Calculated properties

Crystal, Symmetry, System, Functional, Remark, Result, observed
rhombohedral ordered AlP0.5As0.5, "R3m, #160", "point defect Pb_Al (next to 3 As and 1 P), +0.5% biaxial strain in the (0001) plane (cubic {111}), 1 in 14 substituted", PET-OMat-S+D3(BJ) (machine-learned potential), -, substitution energy 1.9 eV, -
Fe2RhCo, Fm-3m, -, PBEsol, -, volume 12 Å³/atom, -
double perovskite MoZnBa2O6, -, "(110) facet, 8.7 Å slab", PET-OMat-S (machine-learned potential), -, surface energy 0.7 J/m2, -
3R-indium monoselenide, -, "2D slab, 2 monolayers", PBE+D3, -, theoretical smallest direct gap 1.114 eV, "bulk InSe (rhombohedral, R3m): smallest direct gap = 1.35 eV"
monoclinic CrPAs, "C2/m, #12", "(100) facet, 7.3 Å slab", PBEsol, doubtful, density of states within about 0.2 eV of the Fermi level 0.708 states/eV per atom, -
α-NaH2N, Fddd, "neutral H vacancy, 32-atom cell", r2SCAN, -, net spin moment of the cell 1 μB, -
hexagonal ordered Cs3OI0.5Cl0.5, "P-6m2, #187", "(11-20) facet, 12.2 Å slab", MACE-MPA-0 (machine-learned potential), -, surface energy 0.1 J/m2, -
GeSb2Se4, -, sheet, rev-vdW-DF2, doubtful, electron affinity 5.0 eV, -
tetragonal ordered Sc0.6Al0.4N, "I4/mmm, #139", "(110) facet, 4.3 Å slab", PBE, doubtful: it includes the strain energy of another functional's geometry, surface energy 1.0 J/m2, -
monoclinic GST (Ge2Sb2Te5), "Cm, #8", "(010) facet, 6.0 Å slab", PBE, doubtful: it includes the strain energy of another functional's geometry, surface energy 0.1 J/m2, -
cubic ordered Mg0.75Cd0.25O, "P-43m, #215", -, r2SCAN, doubtful: it includes the strain energy of another functional's geometry, energy of mixing from CdO and MgO in the F-43m structure 9.136 meV/atom, -
rock-salt SnSe, Fm-3m, "(110) surface, 8.4 Å film", HSE06, -, theoretical band gap 1.1 eV, "bulk SnSe (Pnma): band gap = 0.88 eV (polycrystal, 95% dense, UV-Vis-NIR reflectance)"
orthorhombic PdPtGe2, "Pmn21, #31", "(100) facet, 5.5 Å slab", PBEsol, -, mean distance to the nearest neighbour 2.457 Å; distance between the film's outermost nuclei 3.609 Å; shortest distance between two atoms 2.439 Å, -
trigonal selenium, "P3221, #154", "point defect V_Se[0], 27-atom host supercell, chemical potentials taken from the elemental phases", PET-OMat-S+D3(BJ) (machine-learned potential), -, defect formation energy 1.2 eV, -
tetragonal CNTSe (Cu2NiSnSe4), "I-4, #82", "point defect Al_Sn, sublattice concentration 1/4", PET-OMat-S (machine-learned potential), -, substitution energy -1.0 eV, -
Al4AsP3, P63mc, -, PET-OMat-S (machine-learned potential), -, energy of formation -0.6 eV/atom, -